First-principles data

When HgSiN2 (P3m1) ((11-20) in-plane biaxial strain of -1.2%) is calculated with PBE (remark: doubtful), the N(E) within ~0.2 eV of E_F is 0.070 states/eV per atom.
We ran PBEsol on siderite (FeCO3) (R-3c) (+2% biaxial strain in the (11-20) plane) and found that its N(E) within ~0.2 eV of E_F is 0.850 states/eV per atom, its DOS spin polarization near E_F is -100 %, its maximum local spin moment is 3.366 μB, its strain-induced change in total energy is 3.681 meV/atom and its mean biaxial stress (tension positive) is 3.160 GPa. When unstrained FeCO3 (calcite type, R-3c) is measured, the ordered moment is 5 μB (for Fe, neutron diffraction).
We ran r2SCAN on ErAs (Fm-3m) (remark: not the ground state) and found that its N(E) within ~0.2 eV of E_F is 3.477 states/eV per atom, its avg. Fermi velocity v_F is 0.560 10⁵ m/s, its DOS spin polarization near E_F is -96.12 % and its maximum local spin moment is 2.756 μB.
We ran r2SCAN on Zr4AgCu (C2/m) ((010) in-plane biaxial strain of +0.75%) and found that its N(E) within ~0.2 eV of E_F is 0.607 states/eV per atom, its strain-induced change in total energy is 1.181 meV/atom and its mean biaxial stress (tension positive) is 1.314 GPa.
When Al2PN (P-4m2) is calculated with PBEsol (remark: doubtful), the N(E) within ~0.2 eV of E_F is 0.086 states/eV per atom.
When ordered Ta0.5Nb0.5As (R-3m) is calculated with r2SCAN, the N(E) within ~0.2 eV of E_F is 0.840 states/eV per atom and the avg. Fermi velocity v_F is 5.151 10⁵ m/s.
When Zr2VRu3Si3 (Amm2) ((001) in-plane biaxial strain of +1%) is calculated with PBE, the N(E) within ~0.2 eV of E_F is 0.623 states/eV per atom, the DOS spin polarization near E_F is 20.47 % and the maximum local spin moment is 0.966 μB.
When AuSbBiCl (P3m1) is calculated with LDA (remark: doubtful), the N(E) within ~0.2 eV of E_F is 0.346 states/eV per atom.
We ran r2SCAN on Li2ScTa (Pmm2) and found that its N(E) within ~0.2 eV of E_F is 0.719 states/eV per atom and its avg. Fermi velocity v_F is 3.393 10⁵ m/s.
When SmLa (R-3m) (under uniaxial strain of -0.75% in the [1-100] direction) is calculated with PBE, the N(E) within ~0.2 eV of E_F is 4.407 states/eV per atom, the DOS spin polarization near E_F is 64.89 %, the maximum local spin moment is 5.632 μB, the strain-induced change in total energy is 0.317 meV/atom and the uniaxial stress σ (positive in tension) is -0.284 GPa.
We ran r2SCAN on Pt2Al3 (P-3m1) (at 10 GPa) and found that its N(E) within ~0.2 eV of E_F is 0.157 states/eV per atom and its melting temperature T_m is 1880 K. In experiments on Pt2Al3 (P-3m1) at ambient pressure, the melting point is 1527 °C.
We ran RPBE on FeRuP (Amm2) and found that its N(E) within ~0.2 eV of E_F is 0.848 states/eV per atom, its DOS spin polarization near E_F is -12.03 % and its maximum local spin moment is 2.627 μB.
We ran MS2 on GaBAsSb (P3m1) and found that its N(E) within ~0.2 eV of E_F is 0.391 states/eV per atom and its avg. Fermi velocity v_F is 8.693 10⁵ m/s.
When GaTaCGe (R3m) is calculated with PBEsol, the N(E) within ~0.2 eV of E_F is 0.503 states/eV per atom and the avg. Fermi velocity v_F is 4.486 10⁵ m/s.
When 1T-PtSe2 (P-3m1) (at 1 GPa) is calculated with PBE+D3(BJ), the N(E) within ~0.2 eV of E_F is 0.241 states/eV per atom, the avg. Fermi velocity v_F is 4.810 10⁵ m/s, the isotropically averaged Drude plasma energy is 3.058 eV, the in-plane Drude plasma frequency is 3.219 eV, the unscreened plasma frequency along c is 2.707 eV and the ⟨ρλ⟩ (orientational average) is 27.59 10⁻¹⁶ Ω m². As measured, PtSe2 (P-3m1) has a plasma energy of 1.09 eV (in the basal plane, at 10 K, from infrared reflectivity, on a single crystal).
We ran PBEsol on HfZr2VN4 (Pmm2) and found that its N(E) within ~0.2 eV of E_F is 0.443 states/eV per atom, its DOS spin polarization near E_F is 17.91 % and its maximum local spin moment is 1.061 μB.
We ran PBEsol on Mn5Co4Pd (P4/mmm) and found that its N(E) within ~0.2 eV of E_F is 0.772 states/eV per atom, its DOS spin polarization near E_F is 67.49 % and its maximum local spin moment is 3.383 μB.
When VPtTe4 (P2/m) is calculated with PBE+D3(BJ), the N(E) within ~0.2 eV of E_F is 0.586 states/eV per atom, the DOS spin polarization near E_F is 45.51 % and the maximum local spin moment is 1.612 μB.
We ran PBE on a two-dimensional structure of WReS3Se (in-plane uniaxial ε = +3%, ⊥ shortest lattice translation, other dimensions kept constant) (remark: doubtful: the cell may not be fully relaxed) and found that its N(E) within ~0.2 eV of E_F is 0.855 states/eV per atom, its strain-induced change in total energy is 27.03 meV/atom and its σ_2D (uniaxial, tensile positive) is 2.319 N/m.
When LaNiO3 (R-3c) is calculated with PBE, the N(E) within ~0.2 eV of E_F is 0.380 states/eV per atom.
When ordered Hf0.5Ti0.5Se2 (Cmmm) is calculated with LDA, the N(E) within ~0.2 eV of E_F is 0.151 states/eV per atom.
We ran PBE on rock-salt SiC (Fm-3m) and found that its N(E) within ~0.2 eV of E_F is 0.151 states/eV per atom, its avg. Fermi velocity v_F is 4.962 10⁵ m/s and its energy per atom referenced to the R3m structure is 737.4 meV/atom.
We ran LDA+SOC on ZrSSe (P63mc) (using the MoSSe cell parameters) and found that its N(E) within ~0.2 eV of E_F is 0.808 states/eV per atom.
We ran PBEsol on ordered Ni3Ga0.5Al0.5 (P4/mmm) ((001) in-plane biaxial strain of +1.5%) and found that its N(E) within ~0.2 eV of E_F is 0.930 states/eV per atom, its DOS spin polarization near E_F is -40.21 %, its maximum local spin moment is 0.256 μB, its strain-induced change in total energy is 3.060 meV/atom and its mean biaxial stress (tension positive) is 2.918 GPa.